Compound  Symmetry  System  observed  Method  Remark  Result
CoZn3  I4/mmm  -  -  PET-OMat-S (machine-learned potential)  -  average volume per atom 13 Å³ per atom
Au3TaTe4  P-43m  -  -  DFT-r2SCAN  -  formation enthalpy -0.3 eV/atom
α-As$_2$Te$_3$  C2/m, monoclinic  -  volume = 28.47 Å³/atom (diffraction)  r²SCAN+D3(BJ)  -  average volume per atom 29 Å³ per atom
InZn$_3$ScO$_6$  R3m, rhombohedral  -  -  r²SCAN+D3(BJ)-ATM  -  calculated band gap 1.5 eV
BeCdSi2As4  I-4  -0.75% uniaxial strain along [001]  -  DFT-r2SCAN  without LO-TO splitting  ω$_{max}$(Γ) 472 1/cm
ZnCd$_4$MgSe$_6$  P3m1, trigonal  -  -  DFT-PBEsol  -  average volume per atom 27 Å³ per atom
Mn2AlGe  I4mm  +1% uniaxial strain along [110]  -  SevenNet-l3i5 (machine-learned potential)  without LO-TO splitting  ω$_{max}$(Γ) 414 1/cm
Hf3Nb5Ru4  I4/mmm  +1% uniaxial strain along [001]  -  DFT-HSE06  -  average volume per atom 17 Å³ per atom
RuPtZnAl  F-43m  -  -  vdW-DF  -  formation enthalpy -0.6 eV/atom
HfZr$_2$S$_2$Se$_4$  P3m1, trigonal  -  -  r²SCAN+rVV10  without LO-TO splitting  ω$_{max}$(Γ) 322 1/cm
GaLiNiBa  R3m, rhombohedral  -  -  rSCAN  doubtful: it includes the strain energy of another functional's geometry  formation enthalpy -0.2 eV/atom
ordered MgS$_{0.6}$Se$_{0.4}$  Cm, monoclinic  -1.2% (001) biaxial strain  -  PET-OMAD-S (machine-learned potential)  -  strain energy 1.265 meV/atom; mean in-plane stress (negative in compression) -0.698 GPa
Ba$_5$Sb$_2$OTe  P4/mmm, tetragonal  -  -  r²SCAN+rVV10  -  calculated band gap 0.8 eV
NaNbO3  P4mm  -  -  DFT-HSE06  -  E$_{onset}$ (α = 10 μm⁻¹) 4.188 eV; optical reflectivity at a wavelength of 589 nm 12.33 %; real part of the complex refractive index at 589 nm 2.083; k at 589 nm 0.000; real part of the complex refractive index at 193 nm 2.625; k at 193 nm 1.307
V2NbC2  C2/c  -  -  DFT-PBEsol  -  θ$_D$ from the mean sound velocity 670.4 K
1T-HfS$_2$  -  pressure: 1 GPa  -  r²SCAN+D3(BJ)  -  average volume per atom 22 Å³ per atom
ordered Hf$_{0.75}$Ti$_{0.25}$N  Cmmm, orthorhombic  -  -  DFT-PBEsol  -  average volume per atom 11 Å³ per atom
Sr$_4$PBiO  I4mm, tetragonal  -  -  DFT-r2SCAN  -  directionally averaged long-wavelength refractive index 2.677
YAgZnAl2  I4mm  -  -  N12  -  average volume per atom 19 Å³ per atom
GaRhNb$_6$  Pm$\bar{3}$, cubic  -  -  DFT-PBEsol  -  incompressibility 197 GPa
Al$_2$AsSbO$_8$  Cmmm, orthorhombic  -  -  MACE-MPA-0 (machine-learned potential)  -  average volume per atom 10 Å³ per atom
Ag$_8$Mn  I4/mmm, tetragonal  -  -  DFT-r2SCAN  not the ground state; without LO-TO splitting  ω$_{max}$(Γ) 165 1/cm
ordered In$_{0.6}$Al$_{0.4}$As$_{0.2}$Sb$_{0.8}$  R3m, rhombohedral  -  -  DFT-PBEsol  -  wavenumber of the lowest-lying optical phonon at the Brillouin zone centre (negative if imaginary) 27.06 1/cm
Mn$_3$BeSe$_4$  Cm, monoclinic  -  -  DFT-HSE06  -  average volume per atom 24 Å³ per atom
LuCuO2  R-3m  +2% biaxial strain in the (10-10) plane, other dimensions held  -  r²SCAN+D3(BJ)-ATM  -  strain energy 12.67 meV/atom; mean in-plane stress (negative in compression) 6.753 GPa
PdSb2  Pnnm  -  -  DFT-PBEsol  -  wavenumber of the lowest-lying optical phonon at the Brillouin zone centre (negative if imaginary) 69.44 1/cm; λ$_e$-ph 0.342; mean free path l$_e$ of conduction electrons at 300 K 9.937 nm
RuMo$_3$Nb$_4$  Pmmm, orthorhombic  -  -  DFT-PBEsol  -  incompressibility 240 GPa
MoVP  P-62m  on the lattice of NbVP  -  HISS  -  calculated band gap 0.0 eV
Bi$_2$Ge$_2$O$_7$  C2/m, monoclinic  -  -  r²SCAN+D3(BJ)-ATM  -  average volume per atom 15 Å³ per atom
ordered Ga$_{0.5}$Al$_{0.5}$P$_{0.75}$Sb$_{0.25}$  Cmm2, orthorhombic  -  -  DFT (LDA)  -  formation enthalpy -0.4 eV/atom
ordered ZnS$_{0.25}$Se$_{0.5}$Te$_{0.25}$  Pmm2, orthorhombic  -  -  PET-OMAD-S (machine-learned potential)  without LO-TO splitting  ω$_{max}$(Γ) 285 1/cm
monoclinic VInO$_4$  C2/m, monoclinic  -  VInO4 (Cmcm): volume = 13.53 Å³/atom (diffraction)  r²SCAN+D3(BJ)  -  average volume per atom 14 Å³ per atom